First-principles data

Formula	Space group	Case	experimental value	Functional	Remark	Calculated energy band gap [eV]
MgV2O6	C2/m	-	-	MS-PBEl	doubtful: this method may have relaxed the cell to another structure than the given one	2.92
NiAu2CuSn2	Immm	+1.5% strain applied along the [001] axis	-	HSE06 hybrid DFT	-	0.00
InAl2GaBAs5	Cm	+3% biaxial strain parallel to (001), zero out-of-plane strain	-	TASK	-	1.23
Ta2V3Fe	R-3m	-	-	MS-PBEl	-	0.00
Cd4ZnS3Se2	Imm2	-	-	MGGAC	-	1.87
Ca2MgO3	P-3m1	-	-	ωB97X	-	10.86
Ga2BiAsO8	Cmmm	-	-	HSE06 hybrid DFT	-	1.41
Ru2AgCu3	Amm2	at 6 gigapascals	-	r2SCAN meta-GGA	-	0.00
CsLaS2	R-3m	in the unit cell of CsErS2	-	LDA (VWN)	-	1.94
Zr2S	P6_3/mmc	-0.75% strain applied along the [0001] axis	-	HSEsol	-	0.00
NbMoSeTe3	P3m1	+3% equibiaxial strain in (0001)	-	HSE06 hybrid DFT	-	0.00
Ta2Si	I4/mcm	ε = +2.4% along [100], all other strain components zero	unstrained Ta2Si (I4/mcm): band gap = 0 eV (metallic, no gap)	HISS	-	0.00
CuPt-ordered Ga2PAs	R3m	-	Ga2PAs (alloy, F-43m): band gap = 2.0 eV (300 K)	r2SCAN meta-GGA	-	1.45
Hf2ScN	P63/mmc	+1.2% uniaxial strain along [11-20]	-	HSE06 hybrid DFT	-	0.00
Hg2STe	P3m1	in the unit cell of Cd2STe	-	AM05	-	0.00
Mg2Zn4SeS4Te	P3	-	-	HSE06 hybrid DFT	-	3.09
NbMnAl2	Imm2	-	-	DFT-LDA	-	0.31
Cu2TiAs2	P-3m1	-	-	HSE06 hybrid DFT	-	0.00
CdSiO3	R-3	-	CdSiO3 (P21/c): band gap = 5.1 eV (powder, 10 K, synchrotron UV-VUV luminescence excitation edge)	DD-r2SCANH	-	5.16
hexagonal Li3P	-	at 3 gigapascals	-	DFT-LDA	-	0.40
HfZrPtSe6	P3m1	-1% equibiaxial strain in (0001)	-	rev-vdW-DF2	doubtful: the gap is so narrow that the bands may be crossed or inverted	0.06
K2LiSb	F-43m	-	-	DFT (PBEsol)	-	1.16
BaSr2Bi2	P-3m1	-	-	HSE06 hybrid DFT	doubtful: two programs disagree under PBEsol	1.34
Ba2TaS2Se2	I4/mmm	-	-	DFT (PBEsol)	-	0.00